DFT results

PBEsol run on In3Al3Sb3PAs2 in Cm, monoclinic, at 0.5 GPa finished: lattice parameter a = 15.94 Å, b = 4.247 Å, c lattice constant = 10.18 Å, theoretical density = 4.871 g cm⁻³, nearest-neighbor distance averaged over all atoms = 2.557 Å, shortest center-to-vertex distance in the Al coordination polyhedron = 2.406 Å
PBEsol run on WZ gallium monoarsenide finished: lattice parameter a = 3.990 Å, c lattice constant = 6.575 Å, theoretical density = 5.300 g cm⁻³, nearest-neighbor distance averaged over all atoms = 2.448 Å, shortest center-to-vertex distance in the As coordination polyhedron = 2.448 Å, longest center-to-vertex distance in the As coordination polyhedron = 2.459 Å [measured: a = 3.989, c = 6.564 Å (powder); GaAs (zincblende, F-43m): density 5.32 g/cm³ (300 K)]
PBEsol run on silver tin antimonide (Ag6SnSb) in Pmm2, orthorhombic finished: lattice parameter a = 4.749 Å, b = 5.958 Å, c lattice constant = 5.200 Å, theoretical density = 10.02 g cm⁻³, nearest-neighbor distance averaged over all atoms = 2.917 Å, shortest center-to-vertex distance in the Ag coordination polyhedron = 2.903 Å
PBE run on chromium cobalt carbide (CrCo3C3) in P6_3/mmc, hexagonal finished: lattice parameter a = 3.129 Å, c lattice constant = 14.89 Å
PBE+D3(BJ) run on Mo2TeS3 in Cm finished: lattice parameter a = 25.90 Å, b = 3.231 Å, c lattice constant = 5.559 Å, theoretical density = 6.065 g cm⁻³, nearest-neighbor distance averaged over all atoms = 2.450 Å, lattice parameter β (conventional cell) = 102.0 degrees
PBE run on copper tin germanide (Cu6SnGe) in Pmm2, orthorhombic, +0.8% uniaxial strain along [010] finished: lattice parameter a = 4.273 Å, b = 5.583 Å, c lattice constant = 4.652 Å, theoretical density = 8.567 g cm⁻³, nearest-neighbor distance averaged over all atoms = 2.630 Å, shortest center-to-vertex distance in the Ge coordination polyhedron = 2.628 Å
PBE run on Si3C2 in Imm2, orthorhombic, at 10 GPa finished: lattice parameter a = 2.782 Å, b = 2.811 Å, c lattice constant = 28.97 Å, theoretical density = 3.174 g cm⁻³, nearest-neighbor distance averaged over all atoms = 1.939 Å, shortest center-to-vertex distance in the Si coordination polyhedron = 1.803 Å
r²SCAN run on Pb3Ti2SnO9 in Pm finished: lattice parameter a = 5.738 Å, b = 3.973 Å, c lattice constant = 8.946 Å, theoretical density = 8.302 g cm⁻³, nearest-neighbor distance averaged over all atoms = 2.034 Å, lattice parameter β (conventional cell) = 106.0 degrees
PBEsol run on Pt2InP in Pmn21, -2% uniaxial strain along [001] finished: lattice parameter a = 3.544 Å, b = 6.475 Å, c lattice constant = 5.844 Å, theoretical density = 13.27 g cm⁻³, nearest-neighbor distance averaged over all atoms = 2.450 Å, shortest center-to-vertex distance in the P coordination polyhedron = 2.363 Å
PBEsol run on Mn2AuZn intermetallic in P4/mmm, tetragonal, +2% uniaxial strain along [110] finished: lattice parameter a = 3.214 Å, c lattice constant = 5.588 Å, theoretical density = 10.71 g cm⁻³, nearest-neighbor distance averaged over all atoms = 2.636 Å, shortest center-to-vertex distance in the Mn coordination polyhedron = 2.616 Å, longest center-to-vertex distance in the Mn coordination polyhedron = 3.214 Å
PBEsol run on Zn2SeTe in R3m, rhombohedral finished: lattice parameter a = 4.141 Å, c lattice constant = 81.02 Å, theoretical density = 5.586 g cm⁻³, nearest-neighbor distance averaged over all atoms = 2.499 Å, shortest center-to-vertex distance in the Te coordination polyhedron = 2.580 Å, longest center-to-vertex distance in the Te coordination polyhedron = 2.628 Å
r²SCAN run on rock-salt germanium(II) selenide finished: lattice parameter a = 5.619 Å, theoretical density = 5.677 g cm⁻³, nearest-neighbor distance averaged over all atoms = 2.809 Å [measured: a = 5.73 Å (high-temperature cubic B1); GeSe (orthorhombic, Pnma): density 5.52 g/cm³]
r²SCAN run on Hg3SSeTe in Imm2, orthorhombic finished: lattice parameter a = 4.430 Å, b = 4.431 Å, c lattice constant = 18.54 Å, theoretical density = 7.667 g cm⁻³, nearest-neighbor distance averaged over all atoms = 2.669 Å
PBE run on wurtzite BeO in P63mc, +1.2% biaxial strain in the (0001) plane finished: lattice parameter a = 2.746 Å, c lattice constant = 4.388 Å, theoretical density = 2.899 g cm⁻³, nearest-neighbor distance averaged over all atoms = 1.664 Å, shortest center-to-vertex distance in the O coordination polyhedron = 1.664 Å, longest center-to-vertex distance in the O coordination polyhedron = 1.672 Å [measured: unstrained BeO (P63mc): a = 2.698 Å, density 3000 kg/m³ (300 K)]
PBE run on BaSrFeBiSe6 in F-43m finished: lattice parameter a = 10.46 Å, theoretical density = 5.587 g cm⁻³, nearest-neighbor distance averaged over all atoms = 2.728 Å, shortest center-to-vertex distance in the Bi coordination polyhedron = 2.792 Å, longest center-to-vertex distance in the Bi coordination polyhedron = 2.792 Å
rev-vdW-DF2 run on SnGeO2 in P4/nmm, tetragonal, +3% uniaxial strain along [110] finished: lattice parameter a = 3.787 Å, c lattice constant = 9.142 Å, theoretical density = 5.659 g cm⁻³, nearest-neighbor distance averaged over all atoms = 2.180 Å, shortest center-to-vertex distance in the Sn coordination polyhedron = 2.233 Å, longest center-to-vertex distance in the Sn coordination polyhedron = 2.233 Å
PBE run on Ni2PCl in P-4m2, tetragonal finished: lattice parameter a = 3.109 Å, c lattice constant = 6.589 Å, theoretical density = 4.793 g cm⁻³, nearest-neighbor distance averaged over all atoms = 2.215 Å, shortest center-to-vertex distance in the P coordination polyhedron = 2.163 Å, longest center-to-vertex distance in the P coordination polyhedron = 2.163 Å
r²SCAN run on MnPt5Ni6 intermetallic in P4/mmm, tetragonal finished: lattice parameter a = 2.717 Å, c lattice constant = 21.13 Å, theoretical density = 14.72 g cm⁻³, nearest-neighbor distance averaged over all atoms = 2.594 Å, shortest center-to-vertex distance in the Pt coordination polyhedron = 2.607 Å, longest center-to-vertex distance in the Pt coordination polyhedron = 2.717 Å
PBE run on Sc3Mn2Pd4Pb6 intermetallic in Immm, orthorhombic finished: lattice parameter a = 4.538 Å, b = 11.18 Å, c lattice constant = 13.10 Å
PBEsol run on zinc indium gallium oxide (Zn3InGaO6) in R3m, rhombohedral, +2.4% biaxial strain in the (0001) plane finished: lattice parameter a = 3.373 Å, c lattice constant = 40.57 Å, theoretical density = 5.942 g cm⁻³, nearest-neighbor distance averaged over all atoms = 1.978 Å, shortest center-to-vertex distance in the In coordination polyhedron = 2.207 Å, longest center-to-vertex distance in the In coordination polyhedron = 2.215 Å
PBE run on GdRuNiSi2 in I-4m2, +0.75% uniaxial strain along [001] finished: lattice parameter a = 3.977 Å, c lattice constant = 10.15 Å, theoretical density = 7.724 g cm⁻³, nearest-neighbor distance averaged over all atoms = 2.507 Å, shortest center-to-vertex distance in the Si coordination polyhedron = 2.363 Å, longest center-to-vertex distance in the Si coordination polyhedron = 2.519 Å
r²SCAN run on RbKS3 in Cmc21 finished: lattice parameter a = 7.518 Å, b = 10.02 Å, c lattice constant = 7.634 Å, theoretical density = 2.549 g cm⁻³, nearest-neighbor distance averaged over all atoms = 2.544 Å
LDA run on GaAl2P2As in P3m1, trigonal finished: lattice parameter a = 3.888 Å, c lattice constant = 9.520 Å, theoretical density = 3.472 g cm⁻³, nearest-neighbor distance averaged over all atoms = 2.363 Å
PBE+U run on Eu3AsBr3 in I4132 finished: lattice parameter a = 12.61 Å
LDA run on β-trisilicon tetranitride finished: lattice parameter a = 7.590 Å, c lattice constant = 2.898 Å, theoretical density = 3.222 g cm⁻³, nearest-neighbor distance averaged over all atoms = 1.728 Å [measured: a = 7.595, c = 2.902 Å (β, X-ray diffraction), density 3.21 g/cm³ (β, X-ray)]
PBE+D3(BJ) run on ε-indium(II) selenide finished: lattice parameter a = 4.025 Å, c lattice constant = 16.55 Å, theoretical density = 5.542 g cm⁻³, nearest-neighbor distance averaged over all atoms = 2.655 Å, shortest center-to-vertex distance in the Se coordination polyhedron = 2.655 Å, longest center-to-vertex distance in the Se coordination polyhedron = 2.656 Å [measured: a = 4.005, c = 16.64 Å (X-ray diffraction); InSe (rhombohedral, R3m): density 5.53 g/cm³]
PBE run on Ga5AlSb6 in C222 finished: lattice parameter a = 6.219 Å, b = 18.65 Å, c lattice constant = 6.221 Å, theoretical density = 5.090 g cm⁻³, nearest-neighbor distance averaged over all atoms = 2.692 Å
r²SCAN run on hafnium zirconium nitride (HfZr5N6) in C2/m, monoclinic, -0.75% biaxial strain in the (010) plane finished: lattice parameter a = 16.70 Å, b = 3.249 Å, c lattice constant = 5.565 Å, theoretical density = 8.385 g cm⁻³, nearest-neighbor distance averaged over all atoms = 2.257 Å, shortest center-to-vertex distance in the Hf coordination polyhedron = 2.231 Å
PBE run on TaMo3N4 in R-3m finished: lattice parameter a = 3.090 Å, c lattice constant = 30.13 Å, theoretical density = 10.50 g cm⁻³, nearest-neighbor distance averaged over all atoms = 2.174 Å, shortest center-to-vertex distance in the Mo coordination polyhedron = 2.177 Å, longest center-to-vertex distance in the Mo coordination polyhedron = 2.202 Å
PBE+U run on NaPdMnF6 in P42nm finished: lattice parameter a = 4.934 Å, c lattice constant = 10.20 Å
PBE run on Ta in Im-3m finished: lattice parameter a = 3.320 Å, theoretical density = 16.43 g cm⁻³, nearest-neighbor distance averaged over all atoms = 2.875 Å [measured: a = 3.3 Å (cubic), density 16500 kg/m³ (293 K)]
PBE run on CoRh intermetallic in P4/mmm, tetragonal, at 6 GPa finished: lattice parameter a = 2.639 Å, c lattice constant = 10.61 Å, theoretical density = 10.91 g cm⁻³, nearest-neighbor distance averaged over all atoms = 2.524 Å, shortest center-to-vertex distance in the Rh coordination polyhedron = 2.590 Å, longest center-to-vertex distance in the Rh coordination polyhedron = 2.686 Å